Computed values

| formula | symmetry | system | functional | result | measured |
|---|---|---|---|---|---|
| HfSc2BaO6 | R32 | - | DFT (PBE) | lattice constant a 5.735 Å; lattice constant c 14.29 Å; density 6.141 g/cm³; mean distance to the nearest neighbour 2.069 Å | - |
| InSc5N6 | C2/m | - | DFT (PBEsol) | lattice constant a 5.519 Å; lattice constant b 9.554 Å; lattice constant c 5.517 Å; density 5.132 g/cm³; mean distance to the nearest neighbour 2.202 Å; β of the conventional cell 109.5 ° | - |
| NiPdCoFe | Pmmm | - | DFT (PBEsol) | lattice constant a 3.570 Å; lattice constant b 3.590 Å; lattice constant c 3.699 Å; density 9.805 g/cm³; mean distance to the nearest neighbour 2.531 Å | - |
| Sn3TiS7Se | - | freestanding sheet | DFT (PBE) | lattice constant a 7.352 Å; lattice constant b 12.75 Å; mean distance to the nearest neighbour 2.512 Å; height between the outermost atoms 3.054 Å | - |
| PdPtRb4C4 | P-3m1 | +1.5% biaxial strain in the (0001) plane | DFT (PBEsol) | lattice constant a 5.420 Å; lattice constant c 10.42 Å; density 4.330 g/cm³; mean distance to the nearest neighbour 2.173 Å; shortest distance from Pt to its first shell of neighbours 1.962 Å; longest distance from Pt to its first shell of neighbours 1.962 Å | - |
| VInSr2S6 | Pmm2 | at 4 GPa | DFT (PBEsol) | lattice constant a 4.372 Å; lattice constant b 8.041 Å; lattice constant c 6.301 Å; density 3.999 g/cm³; mean distance to the nearest neighbour 2.414 Å; shortest distance from V to its first shell of neighbours 2.125 Å | - |
| Bi2O3 | Fdd2 | -1% biaxial strain in the (010) plane | DFT (PBEsol) | lattice constant a 10.75 Å; lattice constant b 17.09 Å; lattice constant c 3.518 Å; density 9.574 g/cm³; longest distance from O to its first shell of neighbours 2.254 Å; strain normal to the (010) plane 0.814 % | unstrained Bi2O3 (α, P21/c): density = 9.4 g/cm³ (X-ray density) |
| Ta2LaNaO6 | P4/mmm | +2% biaxial strain in the (110) plane | DFT (PBEsol) | lattice constant a 4.005 Å; lattice constant c 8.129 Å; density 7.900 g/cm³; mean distance to the nearest neighbour 2.165 Å; shortest distance from Na to its first shell of neighbours 2.775 Å; longest distance from Na to its first shell of neighbours 2.937 Å | - |
| MoTaC2 | R-3m | at 6 GPa | DFT (PBE) | lattice constant a 3.116 Å; lattice constant c 15.14 Å; density 11.77 g/cm³; mean distance to the nearest neighbour 2.197 Å; shortest distance from C to its first shell of neighbours 2.196 Å; longest distance from C to its first shell of neighbours 2.199 Å | - |
| ordered HfSn0.5Si0.5O4 | Cmm2 | +0.75% biaxial strain in the (010) plane | DFT (PBE) | lattice constant a 6.665 Å; lattice constant b 6.639 Å; lattice constant c 6.266 Å; density 7.567 g/cm³; mean distance to the nearest neighbour 1.936 Å; shortest distance from O to its first shell of neighbours 1.845 Å | - |
| ordered Ga1.5Al0.5O3 | R3 | +1.5% uniaxial strain along [0001] | DFT (PBEsol) | lattice constant a 4.932 Å; lattice constant c 13.54 Å; density 5.800 g/cm³; mean distance to the nearest neighbour 1.911 Å; shortest distance from O to its first shell of neighbours 1.886 Å; longest distance from O to its first shell of neighbours 2.107 Å | - |
| NiLaGe2O7 | Cmme | - | PBE+U | lattice constant a 7.977 Å; lattice constant b 14.56 Å; lattice constant c 4.765 Å | - |
| CoInO3 | P4mm | at 6 GPa | DFT (PBEsol) | lattice constant a 3.587 Å; lattice constant c 4.002 Å; density 7.152 g/cm³; mean distance to the nearest neighbour 1.894 Å; mean distance from the In site to its 4 nearest neighbours 2.242 Å | - |
| AlGaP2 | P-4m2 | - | DFT (PBE) | lattice constant a 3.897 Å; lattice constant c 5.502 Å; density 3.153 g/cm³; mean distance to the nearest neighbour 2.383 Å; shortest distance from Al to its first shell of neighbours 2.381 Å; longest distance from Al to its first shell of neighbours 2.381 Å | - |
| MnLi2N2O8 | P4bm | - | PBE+U | lattice constant a 7.944 Å; lattice constant c 4.640 Å | - |
| NbTi4N5 | C2/m | +0.75% biaxial strain in the (100) plane | DFT (PBE) | lattice constant a 10.03 Å; lattice constant b 3.048 Å; lattice constant c 7.490 Å; density 5.924 g/cm³; mean distance to the nearest neighbour 2.119 Å; shortest distance from Nb to its first shell of neighbours 2.176 Å | - |
| ThCr2Si2-type Ni2KSe2 | - | at 3 GPa | DFT (PBE) | lattice constant a 3.909 Å; lattice constant c 12.59 Å; density 5.428 g/cm³; mean distance to the nearest neighbour 2.553 Å; shortest distance from Ni to its first shell of neighbours 2.365 Å; longest distance from Ni to its first shell of neighbours 2.365 Å | Ni2KSe2 (ThCr2Si2-type tetragonal, I4/mmm) at ambient pressure: a = 3.893, c = 13.316 Å (15 K, neutron powder diffraction) |
| PdCoSi2 | P21 | -3% uniaxial strain along [010] | DFT (PBEsol) | lattice constant a 4.642 Å; lattice constant b 4.474 Å; lattice constant c 4.660 Å; density 7.605 g/cm³; mean distance to the nearest neighbour 2.357 Å; shortest distance from Si to its first shell of neighbours 2.329 Å | - |
| RuTaO4 | P21/c | +3.6% uniaxial strain along [001] | DFT (PBEsol) | lattice constant a 4.876 Å; lattice constant b 4.859 Å; lattice constant c 5.143 Å; density 9.433 g/cm³; mean distance to the nearest neighbour 2.013 Å; shortest distance from Ta to its first shell of neighbours 2.016 Å | - |
| thallium bismuth selenide | R-3m | +1% biaxial strain in the (0001) plane | DFT (PBEsol) | lattice constant a 4.280 Å; lattice constant c 21.82 Å; density 8.222 g/cm³; mean distance to the nearest neighbour 3.015 Å; shortest distance from Se to its first shell of neighbours 2.959 Å; longest distance from Se to its first shell of neighbours 3.185 Å | unstrained TlBiSe2 (R-3m): a = 4.25, c = 22.3 Å (x-ray diffraction) |
| manganic phosphate | Cmcm | - | DFT (PBE) | lattice constant a 5.288 Å; lattice constant b 7.804 Å; lattice constant c 6.516 Å; density 3.703 g/cm³; mean distance to the nearest neighbour 1.604 Å; shortest distance from P to its first shell of neighbours 1.539 Å | MnPO4 (purpurite, Pnma): density = 3.4 g/cm³ |
| ZrPbH3 | Cmcm | - | DFT (PBE) | lattice constant a 3.790 Å; lattice constant b 11.82 Å; lattice constant c 5.833 Å; density 7.664 g/cm³; mean distance to the nearest neighbour 1.984 Å | - |
| ordered In0.5GaAl0.5O3 | Cm | +2% uniaxial strain along [001] | DFT (PBE) | lattice constant a 12.47 Å; lattice constant b 3.127 Å; lattice constant c 6.105 Å; density 5.424 g/cm³; mean distance to the nearest neighbour 1.907 Å; shortest distance from Ga to its first shell of neighbours 1.857 Å | - |
| MgZnSiO4 | Imma | +2.4% uniaxial strain along [001] | DFT (PBEsol) | lattice constant a 5.670 Å; lattice constant b 5.739 Å; lattice constant c 8.307 Å; density 4.466 g/cm³; mean distance to the nearest neighbour 1.786 Å; shortest distance from O to its first shell of neighbours 1.669 Å | - |